According to rVV10, Au2ClF3 (P-1) has an atomic volume of 18.4 Å3/atom.

According to MACE-MPA-0 (machine-learned potential), La2Pt3Ag3 (Amm2) has an atomic volume of 21.6 Å3/atom.

At the LDA level, CsLi2RbTe2 (P4mm) shows an atomic volume of 31.1 Å3/atom.

At the SG4 level, InGa3Sb2As2 (P3m1) (+1.2% uniaxial strain along [1-100]) shows an atomic volume of 27.0 Å3/atom.

At the r²SCAN level, L12-ordered Au3Cu (biaxial ε∥ = -2%, (110) plane) shows an atomic volume of 16.0 Å3/atom. In experiments on unstrained Au3Cu (Pm-3m), the volume is 15.76 Å³/atom (diffraction).

According to r²SCAN, Ir2MnPdSn2Ti2 (P-4m2) has an atomic volume of 15.6 Å3/atom.

At the GGA-PBEsol level, Hg3S2Se (P-4m2) (ordered, space group P-4m2, 22% unlike pairs) shows an atomic volume of 26.6 Å3/atom.

According to r²SCAN, Ag2CaLi2P2 (R-3m) (biaxial ε∥ = -2.4%, (10-10) plane) has an atomic volume of 16.9 Å3/atom.

At the SevenNet-0+D3(BJ) (machine-learned potential) level, C18H8N4O2 (C2/m) (+1% uniaxial strain along [100]) shows an atomic volume of 9.4 Å3/atom. Experimentally, unstrained C18H8N4O2 (C2/m) has a volume of 10.04 Å³/atom (296 K, diffraction).

At the MACE-MPA-0 (machine-learned potential) level, K2NaAg3C6 (C2/m) shows an atomic volume of 23.5 Å3/atom.

According to r2SCAN+rVV10, BaZrN2 (P4/nmm) has an atomic volume of 18.1 Å3/atom.

At the SOGGA level, Cs2LiCrH6 (P-3m1) (no spin) shows an atomic volume of 16.0 Å3/atom.

At the PET-OMat-S (machine-learned potential) level, Ca2S2Se2Sn (I4/mmm) shows an atomic volume of 26.7 Å3/atom.

According to GGA-PBEsol, CHfSiTi (R3m) has an atomic volume of 14.0 Å3/atom.

According to GGA-PBEsol, IrPdPt2Si4 (Pm) (biaxial ε∥ = -1%, (010) plane) has an atomic volume of 14.5 Å3/atom.

At the GGA-PBEsol level, GePb5Sn2 (Imm2) shows an atomic volume of 37.1 Å3/atom.

At the GGA-PBEsol level, Cs3O2S2Ta (Imm2) shows an atomic volume of 35.6 Å3/atom.

At the OFR2 level, Zr6WSb2 (P-62m) shows an atomic volume of 21.7 Å3/atom.

At the MACE-MPA-0+D3(BJ) (machine-learned potential) level, C9H7As3 (P-1) (P = 1 GPa) shows an atomic volume of 13.2 Å3/atom.

According to HSE06, 1T-PdTe2 (biaxial ε∥ = -1.5%, (10-10) plane) has an atomic volume of 24.0 Å3/atom. In the lab, unstrained PdTe2 (P-3m1) shows a volume of 23.90 Å³/atom (113 K, diffraction).

According to r²SCAN, B2Cr (R-3m) (biaxial ε∥ = +1.2%, (10-10) plane) has an atomic volume of 7.9 Å3/atom. Experiment gives unstrained B2Cr (P6/mmm) a volume of 7.82 Å³/atom (diffraction).

At the WC level, I5In4Tl (R-3m) shows an atomic volume of 39.3 Å3/atom.

At the r²SCAN level, Pb2SiO4 (Pnma) (at 5 GPa) shows an atomic volume of 14.1 Å3/atom. Experimentally, Pb2SiO4 (C2) at ambient pressure has a volume of 16.01 Å³/atom (diffraction).

According to MACE-MPA-0 (machine-learned potential), Pt5Zn3 (R-3m) has an atomic volume of 15.0 Å3/atom.